DFT results

At the r²SCAN level, cubic Cr3Ir (space group Pm-3n, #223) (spin-paired calculation) shows a cell volume per atom of 12 Å³/atom. Measurements on Cr3Ir (Pm-3n) find a volume of 12.71 Å³/atom (diffraction).
According to r²SCAN+rVV10, rhombohedral NaSbSe2 (space group R-3m, #166) has a cell volume per atom of 25 Å³/atom.
At the r²SCAN level, orthorhombic V2Ru3Si (space group Cmmm, #65) shows a cell volume per atom of 13 Å³/atom.
According to r²SCAN, tetragonal ScV2Al4 (space group I4/mmm, #139) has a cell volume per atom of 16 Å³/atom.
At the r²SCAN level, monoclinic TlHfF5 (space group P2_1/c, #14) shows a cell volume per atom of 15 Å³/atom.
According to r²SCAN+rVV10, orthorhombic Sc3SbTe2 (space group Immm, #71) has a cell volume per atom of 25 Å³/atom.
According to r²SCAN, monoclinic YTa3N6 (space group P2_1/m, #11) has a cell volume per atom of 11 Å³/atom.
According to r²SCAN+rVV10, tetragonal FeRh5Ga4 (space group P4/mmm, #123) has a cell volume per atom of 13 Å³/atom.